Simulation summary

## 6R-lead(II) iodide
PBE+D3(BJ) results
lattice constant a: 4.553 Å
lattice constant c: 21.16 Å
density: 6.046 g/cm³
mean distance to the nearest neighbour: 3.240 Å
mean spacing of the layers: 7.052 Å
observed: a = 4.557, c = 20.937 Å (diffraction); PbI2 (hexagonal, P-3m1): density = 6.18 g/cm³

## HfZrCl8 in P2
PET-OMat-S+D3(BJ) (machine-learned potential) results
volume: 27.5 Å³ per atom

## NiAs-type chromium monotelluride (11-20), slab thickness = 8.1 Å
GGA-PBEsol results
net magnetic moment: 1.81 μB per atom

## orthorhombic Ru2Ir intermetallic in Immm, orthorhombic, (100) slab, slab thickness = 9.5 Å
RPBE results
work function: 4.05 eV

## Ru2Si in Pnma, (001) surface, 11.1 Å film
optB86b-vdW results
work function: 4.81 eV

## HfV3 in Cmmm, (010) surface, 9.2 Å film
GGA-PBE results
surface energy: 1.67 J/m²

## orthorhombic indium(III) antimonide (010) in Pmmn, orthorhombic, slab thickness = 15.2 Å
WC results
remark: doubtful: it includes the strain energy of another functional's geometry
surface energy: 0.37 J/m²

## tetragonal calcium cadmium fluoride CaCdF4 (101) in P4/mmm, tetragonal, slab thickness = 12.7 Å
revPBE+D3(BJ) results
ionization potential: 7.93 eV

## Ga3AsSb2 in I-4m2, (100) surface, 4.2 Å film
HSE results
ionization potential: 5.21 eV

## CdHgCl4 in C2/m
PBE+D3 results
hole mass (harmonic mean over directions): 1.274 m_e

## rhombohedral B2NP in R3m, rhombohedral
HSE06@PBE results
theoretical smallest direct gap: 2.262 eV

## tetragonal zinc telluride in I-4m2, tetragonal, neutral Te-on-Zn antisite defect (Te_Zn), -1% biaxial (001) strain, 32-atom supercell, Te-rich conditions
LAK results
remark: doubtful: it includes the strain energy of another functional's geometry
formation energy: 2.16 eV

## orthorhombic titanium tin sulfide TiSnS4 in Imma, orthorhombic, Sn-site Zr (Zr_Sn), 1 in every 6 substituted
GGA-PBEsol results
theoretical gap between filled and empty levels: 0.000 eV

## gamma-lithium aluminum oxide, neutral Li-site vacancy (V_Li), 32-site supercell
GGA-PBEsol results
mean outward shift of the defect site's first shell of neighbours: 0.130 Å
largest shift of a host atom: 0.150 Å

## tetragonal rhodium dioxide (100) in P4_2/mnm, tetragonal, slab thickness = 6.7 Å
GGA-PBE results
work function: 6.30 eV

## orthorhombic Cd2HgSTe2 (010) in Imm2, orthorhombic, slab thickness = 4.5 Å
PET-MAD-S 1.6 (machine-learned potential) results
surface energy: 0.23 J/m²

## trigonal ordered Ga0.625Al0.375N in P3m1, trigonal, Ga-site Hg (Hg_Ga) (site 2 of 5), 1 in every 15 substituted
GGA-PBEsol results
remark: doubtful
net spin moment of the cell: 0.002 μB
largest spin moment on one atom: 0.000 μB

## cubic AgSn2 intermetallic in Fm-3m, cubic
r²SCAN results
theoretical band gap: 0.00 eV

## orthorhombic cesium selenide Cs2Se3 (100) in Cmc2_1, orthorhombic, slab thickness = 16.2 Å
GGA-PBE results
surface energy: 0.15 J/m²

## stishovite (silicon dioxide) in P4_2/mnm, tetragonal, (001) slab, slab thickness = 12.1 Å
GGA-PBE results
surface energy: 2.56 J/m²
observed: SiO2 (amorphous, fused silica): mean surface energy = 0.3 J/m² (approximate, solid-vapour)

## rhombohedral gallium(III) phosphide in R-3m, rhombohedral, neutral P-site vacancy (V_P), 28-site supercell
RPBE results
remark: doubtful
net spin moment of the cell: 0.392 μB
largest spin moment on one atom: 0.047 μB

## monoclinic Bi2Sb2Se3STe2 in Pm, monoclinic, two-dimensional (2D) nanosheet, 1-layer slab
HSE06+D3(BJ) results
theoretical band gap: 1.46 eV

## R8 silicon, substitutional Ge (Ge_Si) (site 2 of 2), 1 in every 32 substituted
mBJ results
theoretical widest gap near the Fermi level: 0.277 eV
theoretical gap between filled and empty levels: 0.277 eV
observed: undoped Si (cubic, Fd-3m): band gap = 1.12 eV (298 K)

## willemite-II Si3N4 in I-43d, C substituting for N, 6.25% C
DFT-LDA results
net spin moment of the cell: 1 μB
largest spin moment on one atom: 0.357 μB